Crystal, Symmetry, Method, Computed E_g [eV], observed
gamma-GaSe, R3m, ωB97X, 6.0, band gap 2.1 eV (Photoluminescence)